Relaxed structures from a DFT study of interstitial W in CdS (F-43m)

They can include metastable forms and reference structures, such as a clean host or a free molecule. Learned potentials proposed many of the starting structures, and made any amorphous part.

A periodic cell (Cd64S64W, charge +4, atomic moments summing to 1.7 μB), relaxed in r2SCAN:
129
Lattice="-11.755 0 11.755 0 11.755 11.755 -11.755 11.755 0" pbc="T T T"
Cd -0.003 2.941 2.937
Cd -2.938 5.863 3.007
Cd -5.886 8.822 2.999
S -4.43 4.398 4.41
S -7.348 7.326 4.404
S -10.281 10.243 4.4
S -13.262 13.225 4.404
Cd -11.499 12.004 5.63
Cd -2.938 2.994 5.873
Cd -5.873 5.883 5.885
Cd -0.007 5.873 5.881
Cd -8.749 8.823 5.867
Cd -2.946 8.817 5.899
Cd -8.816 14.698 5.886
S -7.356 4.405 7.327
S -10.239 7.304 7.299
S -4.414 7.341 7.345
S -7.334 10.284 7.349
S -16.222 13.266 7.299
S -10.28 13.228 7.393
S -13.232 16.167 7.353
S -13.372 10.145 7.498
Cd -5.895 3.001 8.818
Cd -8.76 5.871 8.819
Cd -2.945 5.897 8.818
W -14.716 8.818 8.837
Cd -11.395 8.832 8.813
Cd -5.859 8.815 8.816
Cd -0.032 8.816 8.818
Cd -2.945 11.734 8.815
Cd -8.745 11.768 8.817
Cd -14.701 12.115 8.82
Cd -5.881 14.635 8.818
Cd -11.756 14.751 8.82
Cd -8.893 17.62 8.821
S -10.293 4.405 10.244
S -13.358 7.486 10.157
S -16.053 10.158 10.172
S -19.121 13.229 10.241
S -7.341 7.348 10.283
S -10.232 10.339 10.341
S -4.415 10.285 10.288
S -7.345 13.229 10.311
S -13.184 13.268 10.345
S -16.169 16.17 10.284
S -10.293 16.154 10.313
S -13.229 19.095 10.29
Cd -2.946 8.814 11.734
Cd -8.828 2.942 11.75
Cd -5.885 5.876 11.753
Cd -8.756 8.81 11.769
Cd -5.871 11.745 11.752
Cd -11.719 11.792 11.792
Cd -0.007 11.756 11.754
Cd -2.938 14.63 11.767
Cd -8.816 14.696 11.768
Cd -14.71 14.756 11.77
Cd -11.775 17.637 11.753
Cd -5.912 17.605 11.789
Cd -8.896 20.572 11.769
Cd -11.537 5.656 11.979
Cd -17.872 11.979 11.97
Cd -14.695 8.822 12.124
S -13.265 4.402 13.229
S -10.292 7.387 13.231
S -19.109 10.241 13.224
S -7.353 10.303 13.231
S -22.043 13.223 13.226
S -16.143 13.226 13.227
S -10.276 13.24 13.242
S -4.43 13.224 13.231
S -19.116 16.161 13.225
S -13.219 16.159 13.233
S -7.359 16.154 13.238
S -16.17 19.101 13.213
S -10.296 19.078 13.232
S -13.234 22.036 13.213
S -16.21 7.294 13.276
S -13.176 10.341 13.278
Cd -5.892 8.809 14.636
Cd -2.938 11.762 14.635
Cd -14.712 17.625 14.637
Cd -11.76 20.574 14.635
Cd -8.827 5.88 14.694
Cd -20.57 11.751 14.687
Cd -8.823 11.762 14.695
Cd -17.647 14.696 14.692
Cd -11.752 14.701 14.696
Cd -5.892 14.694 14.695
Cd -8.819 17.627 14.694
Cd -11.756 8.814 14.762
Cd -14.707 11.775 14.752
S -13.194 19.057 16.12
S -16.222 22.09 16.117
S -13.232 7.344 16.179
S -16.163 10.285 16.172
S -10.294 10.307 16.164
S -19.113 13.224 16.163
S -13.216 13.233 16.16
S -7.369 13.238 16.152
S -22.042 16.157 16.165
S -16.145 16.161 16.161
S -10.282 16.159 16.154
S -19.12 19.143 16.161
Cd -14.7 20.586 17.289
Cd -17.88 17.408 17.408
Cd -8.895 8.813 17.628
Cd -17.633 11.759 17.63
Cd -11.778 11.753 17.637
Cd -5.924 11.79 17.598
Cd -14.709 14.643 17.621
Cd -8.827 14.699 17.623
Cd -11.727 17.615 17.599
S -13.186 16.126 19.048
S -13.229 10.286 19.1
S -16.163 13.215 19.103
S -10.299 13.232 19.079
S -22.061 19.099 19.109
S -19.165 22.092 19.052
S -19.11 16.159 19.151
S -16.045 19.24 19.247
Cd -8.899 11.77 20.57
Cd -11.764 14.64 20.569
Cd -14.698 17.285 20.574
Cd -18.017 20.582 20.583
S -13.232 13.212 22.037
S -22.06 22.036 22.038
S -16.21 16.117 22.095
S -19.163 19.048 22.096

A periodic cell (Cd27S27W, charge +2, atomic moments summing to 1.7 μB), relaxed in r2SCAN:
55
Lattice="-8.8163 0 8.8163 0 8.8163 8.8163 -8.8163 8.8163 0" pbc="T T T"
Cd -2.949 2.95 0.003
Cd -2.982 5.833 2.922
Cd -5.895 2.891 3.022
Cd -8.704 5.86 3.084
S -10.383 10.359 4.346
S -4.4 4.351 4.406
S -7.32 7.633 4.415
Cd -9.099 8.841 5.803
Cd -8.751 2.922 5.873
Cd -5.827 5.729 5.907
Cd -11.811 11.724 5.912
Cd -8.79 14.657 5.908
W -5.538 8.409 6.141
S -7.175 9.985 7.126
S -7.337 4.375 7.343
S -10.325 7.3 7.335
S -13.237 10.235 7.362
S -10.282 13.165 7.364
S -4.074 7.666 7.673
Cd -5.862 2.933 8.782
Cd -8.831 5.85 8.756
Cd -11.781 8.77 8.795
Cd -5.892 14.661 8.787
Cd -8.817 17.592 8.843
Cd -8.976 11.871 9.046
Cd -11.596 14.579 9.023
Cd -5.978 8.934 9.161
S -10.307 4.431 10.249
S -13.226 7.281 10.249
S -16.223 10.362 10.215
S -7.375 7.25 10.296
S -10.309 10.187 10.333
S -13.224 13.154 10.332
S -7.313 13.191 10.339
S -4.368 10.337 10.365
S -10.181 16.122 10.415
Cd -14.744 8.835 11.464
Cd -8.873 2.966 11.714
Cd -8.795 8.728 11.778
Cd -11.726 11.735 11.775
Cd -14.695 14.666 11.784
Cd -11.771 17.589 11.764
S -10.265 7.233 13.203
S -7.365 10.205 13.232
S -16.204 13.194 13.198
S -13.237 16.125 13.228
S -13.354 10.065 13.316
S -10.278 13.175 13.255
Cd -11.362 8.937 14.604
Cd -14.721 11.852 14.661
Cd -11.794 14.663 14.692
Cd -14.701 17.591 14.711
S -10.196 10.347 16.23
S -13.243 13.178 16.158
S -16.181 16.127 16.181

A periodic cell (Cd27S27W, charge +1, atomic moments summing to 2.5 μB), relaxed in r2SCAN:
55
Lattice="-8.8163 0 8.8163 0 8.8163 8.8163 -8.8163 8.8163 0" pbc="T T T"
Cd -0.035 2.926 2.902
Cd -2.931 5.798 2.896
S -7.682 7.627 4.227
S -4.293 4.161 4.254
S -10.337 10.291 4.346
W -5.845 8.228 5.476
Cd -5.762 5.572 5.656
Cd -8.748 2.957 5.817
Cd -11.751 11.67 5.902
Cd -5.941 11.718 5.883
Cd -8.801 14.624 5.851
Cd -9.031 8.945 5.995
S -7.277 4.38 7.283
S -10.323 7.276 7.345
S -13.238 10.206 7.332
S -10.373 13.25 7.321
S -4.337 7.709 7.366
S -7.476 10.363 7.415
Cd -8.769 5.841 8.736
Cd -3.061 5.897 8.741
Cd -5.918 14.612 8.731
Cd -5.867 2.908 8.754
Cd -11.778 8.759 8.796
Cd -0.018 8.779 8.765
Cd -5.978 8.932 8.896
Cd -8.965 11.834 8.88
S -10.246 4.389 10.21
S -13.209 7.205 10.197
S -7.345 7.301 10.24
S -16.21 10.305 10.19
S -10.385 16.17 10.195
S -10.357 10.235 10.301
S -4.398 10.305 10.261
S -13.254 13.191 10.262
S -7.389 13.231 10.293
Cd -14.69 8.783 11.393
Cd -8.991 14.645 11.622
Cd -5.902 5.858 11.741
Cd -8.813 8.772 11.694
Cd -2.99 8.817 11.733
Cd -5.943 11.684 11.687
Cd -11.758 11.773 11.723
S -10.238 7.244 13.144
S -7.37 10.225 13.179
S -16.163 13.158 13.186
S -10.315 13.197 13.219
S -13.248 16.135 13.189
S -13.283 10.099 13.281
Cd -11.428 8.825 14.65
Cd -5.903 8.781 14.66
Cd -11.811 14.685 14.667
S -13.241 13.154 16.108
S -16.185 16.115 16.129
S -10.189 10.363 16.153
Cd -11.751 11.754 17.603

A periodic cell (Cd27S27W, charge +3, atomic moments summing to 2.6 μB), relaxed in r2SCAN:
55
Lattice="-8.8163 0 8.8163 0 8.8163 8.8163 -8.8163 8.8163 0" pbc="T T T"
Cd -2.89 0.071 2.923
Cd -5.802 2.934 2.929
Cd -8.646 5.847 2.925
S -4.362 4.385 4.393
S -7.277 7.335 4.407
S -10.23 10.271 4.41
Cd -2.901 2.949 5.841
Cd -5.807 5.849 5.848
Cd -8.755 8.809 5.869
Cd -11.7 5.844 5.973
W -7.28 1.458 7.337
S -7.291 4.107 7.331
S -10.224 7.337 7.346
S -4.362 7.333 7.318
S -13.467 10.273 7.32
S -7.296 10.256 7.329
S -10.221 13.185 7.319
Cd -2.888 5.858 8.706
Cd -11.689 2.932 8.818
Cd -8.783 5.846 8.816
Cd -14.641 5.886 8.799
Cd -11.739 8.789 8.807
Cd -5.837 8.808 8.779
Cd -8.753 11.724 8.783
Cd -9.03 17.367 9.041
Cd -14.398 12.01 9.061
S -16.127 10.269 9.99
S -10.217 10.236 10.248
S -7.274 13.177 10.249
S -10.237 4.387 10.271
S -13.184 7.325 10.266
S -7.308 7.337 10.256
S -4.369 10.264 10.255
S -13.01 13.34 10.44
S -10.367 15.98 10.421
Cd -8.792 2.937 11.729
Cd -11.706 5.873 11.745
Cd -5.943 5.852 11.742
Cd -14.647 8.796 11.703
Cd -11.7 11.603 11.746
Cd -8.766 8.797 11.764
S -10.383 13.335 13.053
S -13.027 15.972 13.067
S -10.223 7.331 13.214
S -13.192 10.228 13.226
S -16.137 13.179 13.232
S -7.278 10.271 13.482
Cd -9.015 11.985 14.431
Cd -14.397 17.361 14.414
Cd -11.673 8.792 14.675
Cd -14.653 11.72 14.687
Cd -17.591 14.703 14.678
S -9.971 10.268 16.159
S -13.192 13.177 16.168
S -16.11 16.411 16.151

A periodic cell (Cd27S27W, charge +5, net moment 1 μB), relaxed in HSE06 with forces of up to 0.22 eV/Å left:
55
Lattice="-8.8163 0 8.8163 0 8.8163 8.8163 -8.8163 8.8163 0" pbc="T T T"
Cd -0.189 0.18 0.187
Cd -2.749 2.739 0.183
Cd -5.889 5.901 0.407
Cd -2.748 0.186 2.75
Cd -0.191 2.737 2.751
Cd -5.86 2.981 2.967
Cd -8.777 5.885 2.975
Cd -2.98 5.851 2.972
Cd -5.894 8.773 2.982
S -4.411 4.401 4.423
S -7.344 7.328 4.424
S -10.28 10.269 4.457
Cd -5.878 0.442 5.878
Cd -8.786 2.976 5.884
Cd -2.968 2.975 5.874
Cd -11.321 5.902 5.874
Cd -5.879 5.874 5.879
Cd -0.442 5.901 5.888
Cd -8.775 8.779 5.875
Cd -2.985 8.78 5.884
Cd -5.886 11.345 5.88
S -7.343 4.402 7.338
S -4.413 7.327 7.339
S -10.242 7.394 7.417
S -7.391 10.238 7.404
S -13.171 10.324 7.413
S -10.316 13.174 7.404
Cd -5.894 2.983 8.79
Cd -8.775 5.853 8.785
Cd -2.983 5.885 8.789
Cd -5.864 8.771 8.779
Cd -8.83 11.738 8.844
Cd -11.732 8.847 8.854
S -7.402 7.391 10.246
S -10.285 4.433 10.286
S -13.171 7.391 10.332
S -16.121 10.269 10.291
S -10.29 10.299 10.29
S -4.449 10.271 10.282
S -13.19 13.179 10.263
S -7.387 13.175 10.32
S -10.285 16.11 10.29
Cd -5.878 5.899 11.361
Cd -8.843 8.849 11.718
Cd -11.747 11.742 11.736
S -10.33 7.397 13.159
S -13.186 10.243 13.178
S -7.4 10.324 13.162
S -10.258 13.175 13.179
S -15.991 13.4 13.412
S -13.387 15.995 13.405
W -14.698 14.7 14.702
S -13.402 13.401 15.988
S -16.004 16.001 15.996
S -10.287 10.269 16.116

A periodic cell (Cd27S27W, charge +4, net moment 2 μB), relaxed in HSE06:
55
Lattice="-8.8163 0 8.8163 0 8.8163 8.8163 -8.8163 8.8163 0" pbc="T T T"
Cd -0.16 0.165 0.155
Cd -2.787 2.779 0.151
Cd -5.889 5.895 0.343
Cd -2.767 0.176 2.772
Cd -0.162 2.769 2.781
Cd -5.874 2.978 2.967
Cd -8.788 5.879 2.971
Cd -2.972 5.865 2.973
Cd -5.884 8.778 2.976
S -4.412 4.402 4.417
S -7.342 7.327 4.416
S -10.279 10.276 4.462
Cd -5.878 0.368 5.878
Cd -8.79 2.979 5.878
Cd -2.967 2.979 5.881
Cd -11.423 5.891 5.874
Cd -5.878 5.875 5.879
Cd -0.343 5.895 5.888
Cd -8.781 8.773 5.879
Cd -2.977 8.78 5.88
Cd -5.883 11.415 5.88
S -7.341 4.402 7.343
S -4.412 7.327 7.343
S -10.253 7.378 7.401
S -7.387 10.239 7.394
S -13.176 10.317 7.4
S -10.31 13.181 7.394
Cd -5.881 2.979 8.792
Cd -8.782 5.863 8.786
Cd -2.973 5.88 8.791
Cd -11.731 8.841 8.841
Cd -5.872 8.773 8.785
Cd -8.832 11.734 8.833
S -10.287 4.435 10.287
S -13.175 7.383 10.322
S -7.396 7.38 10.257
S -16.119 10.275 10.292
S -10.287 10.289 10.287
S -4.452 10.277 10.282
S -13.188 13.183 10.268
S -7.388 13.178 10.314
S -10.283 16.12 10.287
Cd -5.876 5.89 11.432
Cd -8.841 8.843 11.728
Cd -11.742 11.736 11.739
S -10.319 7.386 13.175
S -13.187 10.246 13.186
S -7.396 10.317 13.175
S -10.264 13.18 13.186
S -16.026 13.356 13.376
S -13.359 16.036 13.366
W -14.7 14.707 14.709
S -13.367 13.353 16.031
S -16.04 16.046 16.044
S -10.291 10.278 16.116

A periodic cell (Cd27S27W, charge +2, net moment 2 μB), relaxed in HSE06 with forces of up to 0.20 eV/Å left:
55
Lattice="-8.8163 0 8.8163 0 8.8163 8.8163 -8.8163 8.8163 0" pbc="T T T"
Cd -11.704 8.807 2.911
Cd -5.942 8.77 2.85
S -7.409 7.285 4.322
S -4.396 4.416 4.39
S -10.26 10.294 4.396
Cd -5.881 5.932 5.765
Cd -3.018 8.732 5.768
Cd -8.746 8.828 5.777
Cd -5.952 11.682 5.773
Cd -2.922 2.955 5.864
Cd -14.685 8.808 5.881
S -7.493 4.387 7.295
S -10.283 7.192 7.322
S -4.466 7.313 7.321
S -7.353 10.225 7.33
S -13.21 10.293 7.339
S -10.276 13.218 7.318
W -9.514 5.166 8.095
Cd -0.061 8.754 8.722
Cd -5.949 14.645 8.725
Cd -2.958 5.856 8.763
Cd -5.669 9.011 8.76
Cd -14.701 11.689 8.835
Cd -8.828 11.74 8.766
Cd -11.831 8.83 8.854
Cd -8.035 6.667 9.579
S -10.315 4.385 10.112
S -13.284 7.29 10.195
S -16.229 10.231 10.194
S -10.269 10.228 10.241
S -13.274 13.215 10.235
S -7.362 13.181 10.232
S -10.322 16.13 10.225
S -4.277 10.391 10.322
S -6.687 7.975 10.916
Cd -11.829 11.676 11.648
Cd -8.871 14.637 11.648
Cd -11.842 5.936 11.725
Cd -17.585 11.695 11.722
Cd -5.879 11.787 11.717
Cd -8.844 9.016 11.929
Cd -14.48 14.648 11.932
S -10.28 7.316 13.134
S -13.289 10.213 13.13
S -16.18 13.22 13.143
S -10.35 13.151 13.094
S -7.28 10.394 13.318
S -13.087 16.207 13.322
Cd -8.834 5.864 14.642
Cd -8.967 11.686 14.59
Cd -11.795 14.542 14.613
S -10.359 10.184 16.058
S -13.318 13.158 16.062
S -16.187 16.138 16.091
Cd -11.832 11.686 17.444

A periodic cell (Cd27S27W, charge +1, net moment 3 μB), relaxed in HSE06:
55
Lattice="-8.8163 0 8.8163 0 8.8163 8.8163 -8.8163 8.8163 0" pbc="T T T"
Cd -5.867 5.866 0.005
Cd -0.118 2.895 2.929
S -4.611 4.465 4.2
S -7.379 7.376 4.396
S -10.48 10.248 4.46
W -3.732 2.469 5.07
Cd -5.937 11.717 5.849
Cd -5.987 5.908 5.895
Cd -8.919 8.754 5.875
Cd -2.974 8.797 5.851
Cd -11.074 12.805 6.506
S -13.159 10.263 7.145
S -7.394 4.327 7.263
S -10.352 7.224 7.28
S -4.416 7.28 7.323
S -7.431 10.241 7.303
S -9.647 13.885 7.989
Cd -5.889 2.896 8.693
Cd -8.883 5.768 8.749
Cd -5.977 8.729 8.73
Cd -11.756 8.759 8.71
Cd -8.827 0.044 8.821
Cd -3.021 11.694 8.754
Cd -8.705 11.688 8.933
Cd -2.991 6.077 9.037
S -10.366 4.327 10.242
S -7.432 7.246 10.207
S -10.333 10.242 10.209
S -4.487 10.18 10.191
S -13.244 13.162 10.193
S -13.229 7.381 10.259
S -16.169 10.337 10.279
S -7.296 13.235 10.343
S -10.254 16.291 10.416
Cd -5.992 5.736 11.65
Cd -11.727 5.912 11.65
Cd -8.907 8.73 11.662
Cd -14.719 8.838 11.73
Cd -5.987 11.59 11.653
Cd -11.793 11.716 11.702
Cd -3.099 8.766 11.766
Cd -8.827 14.681 11.764
S -13.33 15.997 13.129
S -10.308 7.283 13.231
S -7.445 10.179 13.153
S -13.246 10.268 13.211
S -16.265 13.165 13.218
S -10.323 13.172 13.158
Cd -5.865 8.775 14.546
Cd -8.886 11.691 14.616
Cd -11.834 14.6 14.62
Cd -8.581 6.098 14.658
S -10.321 10.242 16.135
S -13.296 13.174 16.134
S -16.025 16.304 16.216

A periodic cell (Cd27S27W), relaxed in HSE06:
55
Lattice="-8.8163 0 8.8163 0 8.8163 8.8163 -8.8163 8.8163 0" pbc="T T T"
Cd -3.098 3.107 0.049
Cd -6.146 6.156 0.214
Cd -0.283 0.305 0.274
Cd -8.786 5.935 2.875
Cd -5.922 2.963 2.963
Cd -2.962 5.925 2.965
Cd -3.096 0.049 3.093
Cd -0.05 3.102 3.091
S -4.401 4.396 4.408
S -7.326 7.334 4.381
S -10.296 10.292 4.464
Cd -8.787 2.892 5.909
Cd -5.861 5.878 5.864
Cd -8.809 8.775 5.898
Cd -11.776 11.776 5.924
Cd -6.128 0.202 6.129
Cd -0.205 6.146 6.137
S -10.286 7.1 7.132
S -7.154 10.248 7.164
S -7.319 4.372 7.323
S -4.372 7.333 7.328
S -13.18 10.256 7.4
S -10.266 13.183 7.397
Cd -11.671 8.623 8.633
Cd -8.649 11.676 8.655
Cd -5.907 2.886 8.786
Cd -8.779 5.893 8.79
Cd -2.869 5.929 8.783
Cd -5.891 8.769 8.814
S -10.028 10.004 10.039
S -12.94 12.956 10.025
S -10.302 4.464 10.304
S -7.116 7.094 10.297
S -13.191 7.402 10.286
S -4.462 10.296 10.3
S -7.396 13.188 10.276
S -16.208 10.44 10.432
S -10.426 16.219 10.426
Cd -11.481 11.485 11.487
Cd -14.259 14.267 11.626
Cd -8.621 8.62 11.675
Cd -14.732 8.814 11.704
S -10.03 12.967 12.95
S -12.985 10.078 12.984
S -10.279 7.401 13.193
S -7.398 10.262 13.186
S -16.369 13.512 13.534
S -13.517 16.36 13.514
W -14.336 14.319 14.343
Cd -11.619 14.285 14.28
Cd -14.364 11.586 14.367
Cd -11.702 8.814 14.728
S -10.436 10.446 16.208
S -13.542 13.522 16.379
S -16.452 16.456 16.449

A periodic cell (Cd27S27W, charge +6), relaxed in HSE06:
55
Lattice="-8.8163 0 8.8163 0 8.8163 8.8163 -8.8163 8.8163 0" pbc="T T T"
Cd -0.211 0.205 0.206
Cd -2.725 2.717 0.204
Cd -5.89 5.903 0.535
Cd -2.723 0.211 2.724
Cd -0.215 2.714 2.722
Cd -5.854 2.978 2.973
Cd -2.977 5.846 2.978
Cd -8.781 5.892 2.98
Cd -5.899 8.778 2.985
S -4.414 4.404 4.421
S -7.34 7.328 4.421
S -10.281 10.273 4.463
Cd -5.876 0.547 5.879
Cd -8.78 2.98 5.892
Cd -2.971 2.979 5.864
Cd -11.227 5.9 5.875
Cd -5.878 5.875 5.878
Cd -0.537 5.903 5.891
Cd -8.777 8.776 5.864
Cd -2.986 8.777 5.892
Cd -5.888 11.234 5.881
S -7.338 4.405 7.338
S -4.416 7.327 7.339
S -10.238 7.412 7.429
S -7.414 10.235 7.419
S -13.151 10.326 7.424
S -10.324 13.158 7.415
Cd -5.897 2.981 8.784
Cd -8.776 5.85 8.778
Cd -2.982 5.892 8.784
Cd -5.859 8.773 8.776
Cd -8.843 11.733 8.848
Cd -11.722 8.855 8.857
S -7.424 7.412 10.24
S -10.286 4.445 10.283
S -13.149 7.412 10.341
S -16.111 10.27 10.287
S -10.29 10.298 10.29
S -4.457 10.274 10.281
S -13.17 13.161 10.256
S -7.408 13.156 10.33
S -10.283 16.104 10.287
Cd -5.88 5.899 11.242
Cd -8.855 8.857 11.718
Cd -11.735 11.735 11.732
S -10.335 7.413 13.147
S -13.166 10.242 13.165
S -7.417 10.325 13.15
S -10.251 13.158 13.167
S -15.97 13.415 13.433
S -13.417 15.966 13.427
W -14.698 14.689 14.706
S -13.426 13.416 15.975
S -15.975 15.969 15.982
S -10.285 10.271 16.105

A periodic cell (Cd27S27W, charge +1, net moment 1 μB), relaxed in HSE06 with forces of up to 0.16 eV/Å left:
55
Lattice="-8.8163 0 8.8163 0 8.8163 8.8163 -8.8163 8.8163 0" pbc="T T T"
Cd -5.861 5.862 0.003
Cd -0.11 2.926 2.892
S -4.534 4.397 4.267
S -7.369 7.37 4.399
S -10.477 10.272 4.444
W -3.746 2.329 5.088
Cd -2.971 8.798 5.85
Cd -5.933 11.727 5.844
Cd -5.962 5.893 5.875
Cd -8.903 8.769 5.864
Cd -11.088 12.686 6.516
S -13.186 10.259 7.172
S -7.408 4.355 7.261
S -10.363 7.266 7.273
S -4.416 7.28 7.318
S -7.425 10.252 7.302
S -9.678 13.846 7.956
Cd -5.928 2.926 8.712
Cd -8.897 5.81 8.737
Cd -5.974 8.734 8.72
Cd -11.758 8.771 8.745
Cd -8.831 0.032 8.809
Cd -3.014 11.702 8.751
Cd -2.991 6.067 9.019
Cd -8.683 11.695 8.951
S -10.372 4.356 10.226
S -7.431 7.264 10.204
S -4.486 10.187 10.175
S -10.325 10.256 10.221
S -13.251 13.168 10.196
S -13.233 7.375 10.27
S -16.18 10.33 10.273
S -7.276 13.237 10.36
S -10.251 16.276 10.408
Cd -5.987 5.762 11.65
Cd -11.748 5.904 11.673
Cd -8.905 8.737 11.667
Cd -14.72 8.84 11.732
Cd -3.093 8.771 11.737
Cd -5.955 11.594 11.674
Cd -11.793 11.727 11.707
Cd -8.824 14.678 11.769
S -13.327 16.021 13.125
S -10.309 7.287 13.226
S -7.449 10.192 13.154
S -13.244 10.273 13.21
S -16.258 13.171 13.203
S -10.327 13.183 13.167
Cd -5.895 8.768 14.549
Cd -8.886 11.7 14.621
Cd -11.832 14.624 14.622
Cd -8.605 6.077 14.651
S -10.319 10.247 16.133
S -13.288 13.183 16.126
S -16.039 16.28 16.211

A periodic cell (Cd27S27W, charge +1, net moment 3 μB), relaxed in HSE06 with forces of up to 0.24 eV/Å left:
55
Lattice="-8.8163 0 8.8163 0 8.8163 8.8163 -8.8163 8.8163 0" pbc="T T T"
Cd -0.126 2.895 2.924
S -4.592 4.46 4.207
S -7.376 7.376 4.399
S -10.488 10.245 4.456
W -3.763 2.437 5.077
Cd -2.972 8.8 5.848
Cd -5.933 11.728 5.843
Cd -5.979 5.899 5.888
Cd -8.917 8.763 5.867
Cd -11.078 12.743 6.549
S -13.175 10.234 7.17
S -7.391 4.331 7.267
S -10.351 7.24 7.284
S -4.414 7.277 7.314
S -7.43 10.249 7.296
S -9.648 13.877 7.987
Cd -5.895 2.893 8.7
Cd -8.881 5.783 8.748
Cd -5.973 8.732 8.718
Cd -11.757 8.758 8.733
Cd -3.015 11.699 8.748
Cd -8.825 0.039 8.814
Cd -14.682 5.872 8.815
Cd -8.688 11.691 8.946
Cd -2.989 6.077 9.028
S -10.365 4.334 10.237
S -7.427 7.259 10.207
S -4.483 10.182 10.178
S -10.332 10.25 10.214
S -13.244 13.161 10.186
S -13.237 7.378 10.265
S -16.178 10.331 10.28
S -7.285 13.242 10.351
S -10.252 16.291 10.413
Cd -5.991 5.738 11.645
Cd -5.975 11.592 11.649
Cd -11.731 5.91 11.651
Cd -8.903 8.739 11.67
Cd -14.722 8.842 11.733
Cd -11.793 11.727 11.706
Cd -3.101 8.767 11.757
Cd -8.825 14.687 11.766
S -13.33 15.995 13.121
S -10.311 7.284 13.225
S -7.439 10.189 13.158
S -13.245 10.273 13.208
S -16.268 13.162 13.207
S -10.32 13.181 13.162
Cd -5.871 8.764 14.544
Cd -8.885 11.698 14.62
Cd -11.83 14.616 14.623
Cd -8.599 6.081 14.65
S -10.318 10.243 16.133
S -13.292 13.182 16.131
S -16.037 16.293 16.207

A periodic cell (Cd27S27W, charge +3, net moment 1 μB), relaxed in HSE06:
55
Lattice="-8.8163 0 8.8163 0 8.8163 8.8163 -8.8163 8.8163 0" pbc="T T T"
Cd -2.782 2.774 0.103
Cd -6.035 5.906 0.141
Cd -2.711 0.212 2.736
Cd -0.091 2.767 2.798
Cd -5.845 3.051 2.916
Cd -5.859 8.708 2.897
Cd -8.804 5.882 2.977
S -4.383 4.438 4.407
S -7.336 7.327 4.411
S -10.258 10.279 4.468
Cd -11.595 5.927 5.801
Cd -5.861 0.587 5.867
Cd -8.826 3.042 5.886
Cd -2.899 3.049 5.871
Cd -5.864 5.886 5.884
Cd -8.816 8.724 5.899
Cd -2.889 8.717 5.875
Cd -5.844 11.227 5.867
Cd -0.164 5.924 6.035
S -7.337 4.433 7.359
S -10.306 7.319 7.383
S -4.387 7.325 7.36
S -7.393 10.158 7.425
S -13.115 10.463 7.439
S -10.268 13.208 7.441
Cd -8.796 0.026 8.815
Cd -5.867 3.045 8.848
Cd -8.787 5.886 8.817
Cd -2.963 5.878 8.834
Cd -5.873 8.718 8.846
Cd -11.782 8.823 8.807
Cd -8.841 11.681 8.862
S -13.214 7.274 10.222
S -10.264 4.395 10.287
S -7.351 7.313 10.344
S -16.094 10.249 10.261
S -10.289 10.211 10.302
S -4.44 10.279 10.283
S -13.178 13.228 10.348
S -7.416 13.206 10.287
S -10.238 16.154 10.261
Cd -5.788 5.923 11.66
Cd -11.722 11.702 11.739
Cd -11.751 5.882 11.753
Cd -8.792 8.828 11.79
S -13.135 10.119 13.144
S -7.423 10.469 13.122
S -10.228 7.289 13.211
S -10.31 13.223 13.184
S -16.025 13.143 13.384
S -13.57 16.114 13.62
W -14.756 14.424 14.811
S -15.915 16.275 15.892
S -13.294 13.117 16.006
S -10.239 10.248 16.112

A periodic cell (Cd27S27W, charge +5, net moment 1 μB), relaxed in DD-RSH-CAM:
55
Lattice="-8.8163 0 8.8163 0 8.8163 8.8163 -8.8163 8.8163 0" pbc="T T T"
Cd -0.185 0.176 0.182
Cd -2.753 2.743 0.179
Cd -5.888 5.9 0.406
Cd -2.752 0.181 2.756
Cd -0.187 2.742 2.757
Cd -5.862 2.98 2.968
Cd -8.778 5.881 2.975
Cd -2.98 5.854 2.972
Cd -5.891 8.773 2.982
S -4.41 4.4 4.423
S -7.344 7.328 4.423
S -10.282 10.271 4.463
Cd -5.878 0.449 5.878
Cd -8.786 2.975 5.881
Cd -2.968 2.974 5.878
Cd -11.319 5.901 5.875
Cd -5.878 5.873 5.879
Cd -0.445 5.901 5.887
Cd -8.776 8.778 5.879
Cd -2.984 8.78 5.881
Cd -5.885 11.341 5.88
S -7.343 4.401 7.338
S -4.412 7.328 7.339
S -10.244 7.398 7.421
S -7.394 10.243 7.408
S -13.168 10.321 7.415
S -10.314 13.171 7.406
Cd -5.891 2.981 8.79
Cd -8.775 5.856 8.785
Cd -2.982 5.881 8.789
Cd -5.866 8.771 8.779
Cd -8.833 11.736 8.847
Cd -11.731 8.848 8.857
S -7.406 7.395 10.247
S -10.285 4.438 10.286
S -13.168 7.393 10.331
S -16.117 10.27 10.29
S -10.29 10.298 10.29
S -4.452 10.272 10.283
S -13.187 13.175 10.263
S -7.389 13.172 10.32
S -10.285 16.107 10.289
Cd -5.878 5.898 11.361
Cd -8.845 8.85 11.716
Cd -11.744 11.739 11.732
S -10.329 7.4 13.155
S -13.182 10.247 13.175
S -7.404 10.322 13.159
S -10.259 13.171 13.176
S -15.995 13.398 13.41
S -13.386 16 13.405
W -14.697 14.702 14.701
S -13.4 13.399 15.99
S -16.005 16.004 15.995
S -10.286 10.27 16.111
